DFT results

1. W₂Zr (P6₃/mmc): r²SCAN+SOC V/N 18.5 Å³/atom [lab value: W2Zr (Fd-3m): volume = 18.51 Å³/atom (diffraction)]
2. ordered Sr₀.₅Ca₀.₅S₂ (C2/m): MACE-MPA-0 (machine-learned potential) (remark: without LO-TO splitting) highest optical phonon frequency at Γ 454 1/cm
3. Ni₃Hf₂Si₄ (P-3m1): r²SCAN power reflection coefficient at 589 nm 48.95 %, n(589 nm) 3.816, k at 589 nm 2.589, n(193 nm) 1.705, k at 193 nm 2.801
4. AgPt₃Si₆ (R-3m): BEEF-vdW electronic density of states near the Fermi level (within about 0.2 eV) 0.202 states/eV per atom
5. copper(I) telluride (Cmcm): r²SCAN+D3(BJ) calculated Eg 0.00 eV [lab value: Cu2Te (phase not stated): optical gap = 1.08 eV]
6. ReCa₂O₄ (I4/mmm), in the Ca₂MnO₄ lattice: TASK electronic density of states near the Fermi level (within about 0.2 eV) 0.207 states/eV per atom
7. CaAg2GeS4 (I-42m), -1.5% uniaxial strain along [001]: HSE06 V/N 21.8 Å³/atom
8. Hf2MoSe2Te4 (P3m1): r²SCAN calculated Eg 0.00 eV
9. SnZn₆SSe₆ (R3m): HSE06 calculated direct gap Eg,dir 1.767 eV
10. Co3Ni5Si4 (P3m1), on the lattice of Co3Ni5Ge4: r²SCAN (remark: doubtful) magnetization M 0.31 Bohr magnetons per atom
11. Fe2PtPd4Ni5 (Pm), +1.5% biaxial strain in the (001) plane: MACE-MPA-0 (machine-learned potential) strain energy per atom 5.327 meV atom⁻¹, mean in-plane stress σ∥ (positive = tensile) 4.255 GPa
12. Al₅Co₂Ti (P2/m): r²SCAN density ρ 4.557 g/cm³, mean NN distance 2.649 Å, lattice parameter a 4.511 Å, lattice constant b 5.574 Å, c-axis lattice parameter 4.571 Å, angle between the a and c axes of the conventional cell 107.6 deg
13. MnPt (P4/mmm), (100) plane strained biaxially by +3%, remaining dimensions unchanged: r²SCAN maximum site-projected spin moment 4.223 μB, strain energy per atom 31.73 meV atom⁻¹, mean in-plane stress σ∥ (positive = tensile) 10.57 GPa [lab value: unstrained MnPt (P4/mmm): ordered moment = 4.3 μB (for Mn, atomically ordered)]
14. TaNbNi4 (P-3m1): GGA-PBEsol ΔHf -0.25 eV/atom
15. Hg₂CdMgSe₄ (P3m1), P3m1 ordering, 30% unlike pairs: r²SCAN V/N 28.6 Å³/atom
16. S (I4/mmm), at 2 GPa: LDA (remark: without LO-TO splitting) highest optical phonon frequency at Γ 730 1/cm [lab value: S (Fddd) at ambient pressure: highest zone-centre phonon = 476.8 cm⁻¹ (vibrational spectroscopy below 20 K)]